r2SCAN run on KAuH2 (space group R-3m) finished: V/N = 21.5 A^3/atom
LDA run on Ge5SiC2 (space group R3m) finished: density of electronic states g(E) within roughly 0.2 eV on either side of the Fermi level = 0.101 states/eV per atom
BEEF-vdW run on NbAu2 (space group Cmcm) (remark: doubtful: it includes the strain energy of another functional's geometry) finished: formation energy from the elements = -0.02 eV/atom
PBEsol run on Lu2OSeF2 (space group R-3m), (11-20) biaxial strain, ε = -1% finished: static k value = 15.0
HSEsol run on ZrMoNiSi3 (space group Amm2) finished: density of electronic states g(E) within roughly 0.2 eV on either side of the Fermi level = 0.282 states/eV per atom, VRH shear modulus G = 83.43 GPa, VRH-averaged elastic modulus E = 215.1 GPa, isotropic Poisson ratio (VRH) = 0.289, speed of sound (longitudinal, polycrystalline) = 6.683 km s⁻¹, speed of sound (shear waves, polycrystal) = 3.641 km s⁻¹
PBEsol run on LiInMn2Sn2 (space group Imma) (remark: doubtful) finished: spin polarization near EF = -10.59 %
MACE-MPA-0 (machine-learned potential) run on A15 W finished: V/N = 16.2 A^3/atom; vs measured: volume 16.42 Å³/atom (diffraction)
PBEsol run on Zr2Ni2GeSi (space group P4mm) finished: C33 = 302.0 GPa, C44 = 89.15 GPa, directionally averaged bare plasma frequency = 2.915 eV, Drude plasma frequency for light polarized in the basal plane = 3.199 eV, c-axis Drude plasma frequency = 2.242 eV, orientationally averaged ρλ figure of merit = 17.68 10⁻¹⁶ Ω m²
r2SCAN+D3(BJ) run on PtNiTe4 (space group C2/m) finished: crystal density = 8.919 g/cm^3, average nearest-neighbour interatomic distance = 2.603 Å, cell parameter a = 12.52 Å, b-axis lattice constant = 3.953 Å, cell length c = 6.832 Å, conventional unit cell angle β = 122.6 °
r2SCAN run on Cu2HgGeTe2SSe (space group Cm), -1.2% axial strain in the [001] direction (remark: without LO-TO splitting) finished: highest optical phonon frequency at Γ = 323 cm^-1
rVV10 run on ZrSn2S6 (space group R-3) (remark: without LO-TO splitting) finished: highest optical phonon frequency at Γ = 306 cm^-1
vdW-DF2 run on In2AlGaSe6 (space group P1) finished: CBM effective mass = 0.13 m₀
TPSS run on TaGeSi (space group I4mm) finished: calculated electronic band gap = 0.00 eV; vs measured: TaGeSi (phase not stated): band gap 0 eV (metallic, no gap)
MN12-SX run on HfZrS2Se2 (space group Cm), +2% axial strain in the [010] direction finished: calculated direct band gap = 1.631 eV
LDA run on GaScAl2N4 (space group Cm) (remark: doubtful: it includes the strain energy of another functional's geometry) finished: mixing enthalpy with respect to C2/m GaAl3N4 and C2/m GaSc3N4 = 42.73 meV/atom
r2SCAN+D3(BJ) run on TaMo3Se7Te (space group P3m1), at 4.5 GPa finished: lowest optical phonon frequency at Γ (imaginary shown as negative) = 23.20 cm^-1